DFT results

* MnBe2P2 (manganese beryllium phosphide) (space group P42/nmc): DFT-r2SCAN calculated band gap 0.98 eV
* Li2CaMgAl2N4 (space group Pc): DD-r²SCANH calculated band gap 5.29 eV
* MnTi2N3 (manganese titanium nitride) (space group I4/mmm): DFT-r2SCAN calculated band gap 0.00 eV
* Sr4As2O (space group I4/mmm): HSE06 with spin-orbit coupling calculated band gap 1.76 eV
* MgTcO4F (space group C2/c): r²SCAN+rVV10 calculated band gap 3.57 eV
* BaZn2N2 (barium zinc nitride) (space group Pnma): DFT-HSE06 calculated band gap 1.81 eV
* Ca9Sb2(BO3)3As (space group P63/mmc): DFT-HSE06 calculated band gap 2.85 eV
* CuAl3O6 (space group R3): DFT-HSE06 calculated band gap 2.58 eV
* magnesium germanium diphosphide (MgGeP2) (space group Pca21): DFT-HSE06 calculated band gap 2.18 eV; vs experiment: MgGeP2 (sphalerite, F-43m): band gap 2.0 eV
* OsAs2Se (space group Pnnm): DFT-HSE06 calculated band gap 0.79 eV
* dibismuth tetroxide (BiO2) (space group P21): G0W0 with spin-orbit coupling calculated band gap 1.87 eV; vs experiment: BiO2 (C2/c): optical gap 2.0 eV (at an unstated temperature)
* Be2GaSi2N5 (space group Cc): DFT-HSE06 calculated band gap 6.32 eV
* PZT 75/25 (Pb4Zr3TiO12) (space group I4mm): DFT-HSE06 calculated band gap 3.27 eV
* Sr3Sn2Se5 (strontium tin selenide) (space group C2): DFT-HSE06 calculated band gap 1.89 eV
* ZrSi7 (zirconium silicide) (space group Cmcm): DFT-r2SCAN calculated band gap 0.00 eV
* NaMn11Ge11O33(CO3) (space group P1): DFT-HSE06 calculated band gap 2.10 eV